DFT results

Q: What does r²SCAN give for D022 VNi3 (space group I4/mmm)?
A: The volume is 10.8 Å³ per atom.
In the lab, it shows a volume of 11.14 Å³/atom (diffraction).

Task: estimate the HSE06+D3 result for B2 thallium(I) chloride.
Answer: volume 27.3 Å³ per atom
When it is measured, the volume is 29.68 Å³/atom (diffraction).

Task: estimate the r²SCAN result for KFeN2 (space group C2/c).
Answer: volume 16.7 Å³ per atom

Task: estimate the HSE result for orthorhombic CuMnTeI (space group #24).
Answer: volume 30.8 Å³ per atom

Task: estimate the LDA result for orthorhombic Th3Fe (space group #63).
Answer: volume 24.3 Å³ per atom

Task: estimate the r²SCAN result for monoclinic La(AsF6)F2 (space group #15).
Answer: volume 18.4 Å³ per atom

Task: estimate the r2SCAN+rVV10 result for tetragonal Rb2FeAuCl6 (space group #139).
Answer: volume 26.1 Å³ per atom

Q: What does HSEsol give for trigonal NaCuBe2As2 (space group #164)?
A: The volume is 15.5 Å³ per atom.